Computed values

Calculations on the (010) Ba$_7$B$_4$S$_{13}$ surface (No. 15) with r2SCAN+rVV10 yield an IP of 4.64 eV.
Calculations on NiAs-type aluminium arsenide (No. 194) with r²SCAN yield a B$_0$ of 93 GPa. When it is measured, the bulk modulus is 73 GPa (NiAs type, high-pressure phase, extrapolated to zero pressure, EDXD).
Calculations on gallium bismide (No. 129) with r2SCAN+rVV10 yield a B$_0$ of 32 GPa.
With r²SCAN, we obtain for pyrochlore Ir$_2$Ca$_2$O$_7$ (remark: the magnetic order is undecided) a maximum local magnetic moment of 0.19 μB, a saturation magnetisation μ_0M_s of 0.08 T, an absolute DOS spin polarization at E$_F$ of 52 % and a FM stabilisation energy against the most favourable competing order of 3 meV per magnetic atom.
With r²SCAN, we obtain for CaVO2 (R-3m) a magnetic moment per atom of 0.00 Bohr magnetons per atom.
Calculations on the (311) surface of C15 ZrMo2 (Fd-3m) with the study of adsorption in BEEF-vdW (on RPBE's structures) yield a BEEF-vdW ensemble standard deviation of the CO adsorption energy of 0.22 eV.
Calculations on Zn$_2$PtCa$_3$ (No. 62) with r²SCAN yield a rigidity modulus of 17 GPa and a Young modulus of 46 GPa.
Calculations on Y7V8AsO32 (I-4) with r²SCAN yield a V/N of 11.7 A^3/atom.
Calculations on the neutral Cr vacancy (VCr) in spinel cadmium dichromium tetraoxide with r²SCAN yield a total magnetic moment change ΔM upon vacancy formation of 4 μB.
With r2SCAN+rVV10, we obtain for Zn$_2$MgS$_3$ (No. 36) a magnetic moment per atom of 0.00 Bohr magnetons per atom.
With HSE06, as a correction to r2SCAN+rVV10, we obtain for the (111) manganous nitrate surface (No. 205) a HSE06 ionisation potential (IP) of 8.16 eV and a HSE06 electron affinity of the most stable surface of 3.86 eV.
Calculations on the (131) In$_3$Zr$_2$Mg surface (No. 65) with r²SCAN yield a surface energy per unit area of 1.15 J m⁻².
Calculations on CuIr$_2$Ca$_2$ (No. 15) with r²SCAN yield a magnetic moment per atom of 0.00 Bohr magnetons per atom.
Calculations on sulphur (No. 154) with r2SCAN+rVV10 yield a V/N of 23.8 A^3/atom. Experimentally, S (Fddd) has a volume of 25.78 Å³/atom (diffraction).
Calculations on the (105) BiLa$_3$O$_2$ surface (No. 139) with r2SCAN+rVV10 yield a surface energy per unit area of 0.88 J m⁻².
With HSE06, we obtain for VGa$_2$O$_4$ (No. 74) a ΔE$_f$ of -2.12 eV atom⁻¹.